DFT results

CuCoNi2 (F-43m) by PET-OMat-S (machine-learned potential) -> volume 11.1 Å³/atom
B2 LiHg by MACE-MPA-0 (machine-learned potential) -> volume 18.5 Å³/atom [experiment: volume = 17.76 Å³/atom (diffraction)]
BiRuO3 (R3c) by GGA-PBE -> volume 12.3 Å³/atom
ZrS2 (P-3m1) by r²SCAN+rVV10 -> volume 22.8 Å³/atom
Pb2ZrSnO6 (P4/mmm) by GGA-PBEsol -> volume 13.9 Å³/atom
Zn4S3Te (Cm) by Stillinger-Weber (force field) -> volume 22.2 Å³/atom
GdFePt (Imma), (001) biaxial strain, ε = +1.2% by PET-OMat-S (machine-learned potential) -> volume 18.0 Å³/atom
Sn3SiGe4 (R3), +2% biaxial strain in the (0001) plane by GGA-PBE -> volume 25.8 Å³/atom
AlTaO4 (C2/m), (001) biaxial strain, ε = -1.5% by PET-MAD-S 1.6+D3(BJ) (machine-learned potential) -> volume 11.4 Å³/atom [experiment: unstrained AlTaO4 (C2/m): volume = 11.73 Å³/atom (diffraction)]
CoCdO3 (R-3) by GGA-PBE -> volume 11.3 Å³/atom
In4AsPSb2 (Pm), uniaxially strained by +1% along [100] by GGA-PBE -> volume 32.1 Å³/atom
ScInN2 (P4/mmm) by GGA-PBE -> volume 12.3 Å³/atom
PbGeSi2O8 (C2/m) by GGA-PBEsol -> volume 9.6 Å³/atom
La2TiRuO6 (P4/mmm), under 2 GPa pressure by SevenNet-l3i5 (machine-learned potential) -> volume 12.5 Å³/atom
LaCr2B6 (Immm) by SevenNet-l3i5 (machine-learned potential) -> volume 9.6 Å³/atom
In4Te2SeS (Fmm2) by PET-OMat-S (machine-learned potential) -> volume 31.2 Å³/atom